Simulation summary

Task: estimate the PBEsol result for In4AlP4Sb (space group Imm2) (under biaxial strain of -1.5% in the (001) plane).
Answer: cell volume per atom 25.6 Å3/atom

Q: What does rVV10 give for α-carbon tetrafluoride (space group C2/c) (P = 3 GPa)?
A: The calculated band gap is 9.43 eV.

Task: estimate the HSEsol result for WRu4NiAl2 (space group R-3m) (under biaxial strain of -2.4% in the (10-10) plane).
Answer: calculated band gap 0.00 eV

Task: estimate the PBEsol+DMFT result for Mo6Ni7 (space group R-3m) (+1% uniaxial strain along [1-100]).
Answer: long-time d-shell moment in the paramagnet (maximum over sites) 0.178 μ_B, max. d-shell μ_inst 1.802 μ_B and ratio of the quasiparticle effective mass to the band mass 1.348

Q: What does PET-OMAD-S (machine-learned potential) give for In3Bi3Te5Se (space group Cm)?
A: The formation enthalpy is -0.21 eV per atom.

Q: What does PBEsol give for NiCuAl2 (space group Imm2) (+3% biaxial (001) strain at constant perpendicular cell length)?
A: The near-Fermi-level density of states (DOS, window half-width ≈ 0.2 eV) is 0.395 states/eV per atom, the average electron speed at the Fermi level is 6.620 10⁵ m/s, the E_strained − E_unstrained is 22.27 meV/atom and the average in-plane normal stress (+ tensile, − compressive) is 8.833 GPa.

Task: estimate the r²SCAN result for CdZnSSe (space group R3m).
Answer: calculated minimum vertical band gap 1.700 eV
In the lab, Cd0.5Zn0.5S0.5Se0.5 (wurtzite, P63mc) shows a band gap of 2.45 eV (film, 300 K, optical transmission).

Task: estimate the r²SCAN+D3(BJ) result for SnO (space group Pmn21) (-1% biaxial strain in the (100) plane).
Answer: mh* (harmonic average over directions) 0.731 m_e

Task: estimate the MN12-SX result for AgCu (space group P4/mmm) (+2% [100] uniaxial strain, lateral dimensions fixed).
Answer: near-Fermi-level density of states (DOS, window half-width ≈ 0.2 eV) 0.234 states/eV per atom

Task: estimate the r²SCAN result for RhSbTe (space group Pmn21).
Answer: near-Fermi-level density of states (DOS, window half-width ≈ 0.2 eV) 0.141 states/eV per atom

Q: What does PBEsol give for MnAu3Al (space group P21/m) (remark: without LO-TO splitting)?
A: The highest-frequency Γ mode without LO–TO splitting is 238 cm-1.

Task: estimate the r²SCAN result for ZrCoGe (space group Pnma) (+2% [010] uniaxial strain, lateral dimensions fixed).
Answer: avg. NN distance rNN 2.515 Å, shortest Zr–X distance (X in the first shell) 2.749 Å and longest Zr bond length in the first coordination shell 3.537 Å

Task: estimate the DD-RSH-CAM result for C18H15IF3NO (space group P1).
Answer: calculated band gap 6.17 eV

Task: estimate the vdW-DF2 result for In7N2P2Sb3 (space group R3m).
Answer: near-Fermi-level density of states (DOS, window half-width ≈ 0.4 eV) 0.147 states/eV per atom

Q: What does BLYP give for Mg6GeO8 (space group Fm-3m) (under biaxial strain of +0.8% in the (001) plane)?
A: The calculated band gap is 4.56 eV.

Q: What does HSE06 give for Rb2CrCl2Br2 (space group I4/mmm) (AFM stacking of FM (001) layers)?
A: The calculated band gap is 0.00 eV.